First-principles data

compound, symmetry, system, method, V/N [Å³ per atom], expt.
B1 barium monosulfide, -, under 2 GPa, LDA, 30, BaS (Fm-3m) at ambient pressure: volume 32.58 Å³/atom (diffraction)
WMoN₂, P3m1, -, PBE, 10, -
elemental silicon-I, -, -, r2SCAN, 20, "volume 20.02 Å³/atom (298 K, diffraction)"
wurtzite ZnTe, P63mc, -, PW91, 29, volume 27.59 Å³/atom (diffraction)
In₃Ga₃P₂As₄, Pm, -, vdW-DF, 27, -
Cd₂Hg₂ZnTe₅, R3m, -, PBEsol, 34, -
In₂NP, P-3m1, -, rev-vdW-DF2, 17, -
GeSi₃O₈, C2/m, under biaxial strain of +1.5% in the (010) plane, PET-MAD-S 1.6 (machine-learned potential), 8, -